Computed values

cubic perovskite CsHgF3, (111) biaxial strain, ε = -2.4% by HSE06@PBE => theoretical minimum direct band gap 4.990 eV
AuAlSe2 (gold aluminum selenide) (R-3m) by DFT-HSE06 => theoretical minimum direct band gap 2.577 eV
TiSiC2 (P3m1) by DFT-HSE06 => theoretical minimum direct band gap 1.728 eV
sulvanite-type Cu3TaTe4 by mTASK => theoretical minimum direct band gap 2.097 eV
Ga4P2AsSb (P3m1), -1% uniaxial strain along [1-100] by DFT-HSE06 => theoretical minimum direct band gap 0.270 eV
CdMg2Se2Te (Cmc2_1) by DFT-HSE06 => theoretical minimum direct band gap 2.778 eV
beta-Bi2O3 by DFT-PBEsol => theoretical minimum direct band gap 1.430 eV; vs expt.: band gap = 2.58 eV (β, tetragonal)
CuHg2GaTe3S (Cm) by DFT-r2SCAN (remark: doubtful: the gap is so narrow that the bands may be crossed or inverted) => theoretical minimum direct band gap 0.105 eV
cubic Hf3N4 (I-43d) by QSGW => theoretical minimum direct band gap 2.051 eV; vs expt.: band gap = 1.8 eV (cubic (c-Hf3N4))
HgAl4As4S (R3m) by DFT-HSE06 => theoretical minimum direct band gap 2.021 eV, directionally averaged hole effective mass (harmonic mean) 0.265 m_0
Li2AuI (lithium gold iodide) (Fm-3m) by DFT-r2SCAN => theoretical minimum direct band gap 0.489 eV
NaAg4Br5 (sodium silver bromide) (I4/mmm) by DSH+SOC => theoretical minimum direct band gap 4.547 eV
CsLiTeCl6 (P312), under 4 GPa pressure by DFT-PBEsol => theoretical minimum direct band gap 2.388 eV
GaAl6As5Sb2 (R3m) by PBE0+SOC => theoretical minimum direct band gap 1.380 eV
matlockite-type BaFBr by GLLB-SC => theoretical minimum direct band gap 8.460 eV; vs expt.: band gap = 8.3 eV (excitation spectrum threshold)
Mg2In3AlO8 (magnesium indium aluminum oxide) (R-3m), lattice parameters set to Cd2In3AlO8 values by GW (G0W0 from r2SCAN) => theoretical minimum direct band gap 3.513 eV